compound & space group & system & theory & result & experimental value \\
\hline
Ir$_{4}$Cu$_{4}$PbBa$_{7}$O$_{24}$ & P2 & - & r2SCAN+U & formation enthalpy -1.77 eV atom⁻¹ & - \\
V$_{2}$Ta$_{3}$B$_{12}$ & P6/mmm & - & r2SCAN & density ρ 8.99 g/cm3; crystal binding energy relative to isolated atoms 6.91 eV atom⁻¹; total density of states (TDOS) at E$_{F}$ 0.238 per eV per atom & - \\
Co$_{8}$Fe$_{3}$TiGe$_{4}$ & Pm-3m & (110) face & r2SCAN & adsorption energy of intact NH$_{3}$ (r²SCAN) -1.20 eV & - \\
AlSb & F-43m & - & r2SCAN+rVV10 & K$_{0}$ 57 GPa & bulk modulus = 59.3 GPa (single crystal, 300 K) \\
CdMgSr$_{2}$As$_{2}$Se & P2/m & - & r2SCAN & density ρ 4.76 g/cm3; formation energy with respect to competing phases -3 meV/atom; crystal binding energy relative to isolated atoms 3.47 eV atom⁻¹ & - \\
Ba4Au3Ge20 & Pm-3n & - & r2SCAN+rVV10 & volume per atom 23.3 Å3/atom & volume = 23.32 Å³/atom (diffraction) \\
Pa$_{2}$Cd$_{2}$O$_{7}$ & Fd-3m & - & r2SCAN+rVV10 & K$_{0}$ 111 GPa & - \\
LaSr$_{12}$Ba$_{4}$AsS$_{16}$ & P-1 & neutral sulfur-site vacancy (V$_{\mathrm{S}}$), S-rich & r2SCAN+rVV10 & E$_{form}$ 5.33 eV & - \\